PET-OMAD-S (machine-learned potential) gives MoZrHf₂Si₂ (space group Fmm2) a volume per atom of 17.2 Å³ per atom. HSE06 predicts that Ra2SeF2 (space group I4/mmm) has a volume per atom of 26.6 Å³ per atom. BEEF-vdW gives ZrCo₂Ge₂ (space group I4/mmm) a volume per atom of 14.8 Å³ per atom. vdW-DF-C09 predicts that YCsSe₂ (space group R-3m) has a volume per atom of 31.2 Å³ per atom. Measurements on unstrained NbN (P63/mmc) find a volume of 10.55 Å³/atom (diffraction). r2SCAN predicts that delta′-NbN (space group P63/mmc) (-0.5% biaxial strain in the (11-20) plane) has a volume per atom of 10.6 Å³ per atom. PBEsol gives AgPdYMg (space group F-43m) a volume per atom of 19.5 Å³ per atom. LDA predicts that SbS (space group P-3m1) has a volume per atom of 23.9 Å³ per atom. MACE-MPA-0 (machine-learned potential) predicts that FeRbF₆ (space group R-3m) (remark: doubtful: it relaxed to a cell whose proportions differ from the given one's by over 8%) has a volume per atom of 18.7 Å³ per atom. MS0 gives Sn₂SrTe₃ (space group P-3m1) a volume per atom of 34.1 Å³ per atom. r²SCAN+SOC gives CuAuCa₄ (space group I422) ((001) plane strained biaxially by +2%) a volume per atom of 29.6 Å³ per atom. PET-MAD-S 1.6+D3(BJ) (machine-learned potential) gives ThMgBr₆ (space group C2/m) a volume per atom of 32.7 Å³ per atom. r2SCAN predicts that SnB (space group R3m) has a volume per atom of 16.9 Å³ per atom. PBEsol gives Pb5SeTe4 (space group C2/m) (+1% biaxial strain in the (010) plane) a volume per atom of 32.8 Å³ per atom. SevenNet-l3i5 (machine-learned potential) gives Ga₃NAs₂ (space group P3m1) a volume per atom of 19.4 Å³ per atom. r2SCAN gives InNbO₂ (space group R-3m) a volume per atom of 14.4 Å³ per atom. optB88-vdW predicts that InCuNi (space group F-43m) has a volume per atom of 16.6 Å³ per atom.